Computed values

Q: What does PBE give for HfSi5C5Sn [P3m1, trigonal] (at 5 GPa) (remark: doubtful)?
A: The density of states N(E) averaged over approximately E_F ± 0.4 eV is 0.193 states/eV per atom.

Task: estimate the r2SCAN+rVV10 result for Fe4Co [I4/mmm, tetragonal].
Answer: magnetization M 2.45 μB/atom

Q: What does HSE06@PBE give for Mg3CdZn4Te8 [Pm, monoclinic]?
A: The calculated minimum vertical band gap is 2.013 eV.

Q: What does PBE+D3(BJ) give for W2MoTaSe8 [P3m1, trigonal] (at 4 GPa)?
A: The unit cell dimension a is 3.271 Å, the lattice parameter c is 24.51 Å, the density ρ is 9.335 g/cc, the average nearest-neighbor distance is 2.531 Å and the average distance from the Ta site to its 6 nearest neighbors is 2.557 Å.

Task: estimate the HSE06 result for ordered CdSe0.5Te0.5 [R3m, rhombohedral].
Answer: calculated VBM–CBM gap 0.94 eV

Q: What does HSE03 give for ZrTi3N4Cl4 [Cmm2, orthorhombic]?
A: The calculated minimum vertical band gap is 1.610 eV.

Q: What does HSE06@PBE give for Ba2LaRuO6 [C2/m] (at 5 GPa)?
A: The largest local magnetic moment (spin contribution) is 1.997 μ_B.
Experimentally, Ba2LaRuO6 (C2/m) at ambient pressure has an ordered moment of 1.96 μB (for Ru, give or take 0.1, by neutron diffraction).

Task: estimate the r2SCAN result for BaLaAlO4 [I4mm, tetragonal] (same cell size and shape as SrLaAlO4).
Answer: average nearest-neighbor distance 2.085 Å and average distance from the Ba site to its 9 nearest neighbors 2.661 Å

Q: What does AM05 give for ScAu2 [I4/mmm, tetragonal]?
A: The density of states N(E) averaged over approximately E_F ± 0.2 eV is 0.354 states/eV per atom and the average v_F is 5.728 10⁵ m/s.

Task: estimate the LDA result for Ba2TiSnO6 [P4/mmm, tetragonal] (at 12 GPa).
Answer: calculated minimum vertical band gap 2.101 eV

Q: What does PET-OMat-S+D3(BJ) (machine-learned potential) give for demicheleite-(Cl) (BiSCl) [Pnma, orthorhombic] (biaxial ε_∥ = -1.5%, (001) plane)?
A: The energy relative to the unstrained structure is 1.204 meV per atom and the average in-plane normal stress (+ tensile, − compressive) is -0.520 GPa.

Q: What does LDA give for Mg3Zn2O5 [I4/mmm]?
A: The formation energy is -2.33 eV/atom.

Task: estimate the PBEsol result for Ti2HfCN2 [Imm2, orthorhombic] (+1% axial strain in the [100] direction).
Answer: maximum first-shell Hf–neighbour separation r_max 2.227 Å and average lateral strain -0.215 %

Q: What does PBEsol give for ordered Hf0.5Zr0.5N [P-6m2, hexagonal] (-0.8% axial strain in the [1-100] direction)?
A: The density of states N(E) averaged over approximately E_F ± 0.2 eV is 0.262 states/eV per atom, the energy relative to the unstrained structure is 1.094 meV per atom and the σ_uniaxial (tensile > 0) is -3.682 GPa.

Task: estimate the PET-OMat-S (machine-learned potential) result for CoPtCuNi [P4mm, tetragonal].
Answer: atomic volume 12.4 Å³/atom

Task: estimate the PBEsol result for Fe3CoNi2 [C2/m] (+2% uniaxial strain along [001], other dimensions held).
Answer: magnetization M 1.80 μB/atom

Task: estimate the r2SCAN result for L12 Fe3Au.
Answer: atomic volume 13.5 Å³/atom

Q: What does PBEsol give for GeSi5 [P3m1, trigonal] (at 1 GPa)?
A: The unit cell dimension a is 3.861 Å, the lattice parameter c is 9.447 Å, the density ρ is 2.900 g/cc, the average nearest-neighbor distance is 2.353 Å, the shortest bond length from Ge to its first coordination sphere is 2.377 Å and the maximum first-shell Ge–neighbour separation r_max is 2.398 Å.

Q: What does PBE give for MgAl5 [P2/m, monoclinic] (remark: doubtful: the k-mesh, or the interpolation on it, may be too coarse)?
A: The density of states N(E) averaged over approximately E_F ± 0.2 eV is 0.393 states/eV per atom.

Task: estimate the PBE result for Ag2Cu2OS [Cmm2] (-1% uniaxial strain along [100]).
Answer: average electron effective mass 0.59 m_0

Task: estimate the PBEsol result for Zr2GeSiO8 [I-4, tetragonal] (-1.2% axial strain in the [001] direction).
Answer: average electron effective mass 1.69 m_0

Task: estimate the r2SCAN result for monoclinic CoSb2 [P2_1/c, monoclinic].
Answer: atomic volume 20.0 Å³/atom

Task: estimate the HSE06@PBE result for Ag5PS4I2 [Amm2, orthorhombic] (biaxial ε_∥ = +1%, (001) plane).
Answer: calculated VBM–CBM gap 1.99 eV

Q: What does r2SCAN give for ordered PbS0.375Se0.625 [Pmmm, orthorhombic]?
A: The atomic volume is 28.5 Å³/atom.